Computed values

| formula | symmetry | case | method | remark | theoretical band gap [eV] | experiment |
|---|---|---|---|---|---|---|
| strontium orthoplumbate | Pbam, No. 55 | - | hybrid DFT (HSE06) | - | 2.63 | optical gap 1.75 eV (roughly, at room temperature, by diffuse reflectance, on a powder) |
| RbNiAsF6 | P3, No. 143 | on the lattice of RbNiSbF6 | hybrid DFT (HSE06) | - | 5.44 | - |
| Co6ZnGaPb4 | P6/mmm, No. 191 | - | hybrid DFT (HSE06) | doubtful: the cell isn't fully relaxed | 0.00 | - |
| HfPbGe2O8 | Pmmm, No. 47 | - | hybrid DFT (HSE06) | - | 2.14 | - |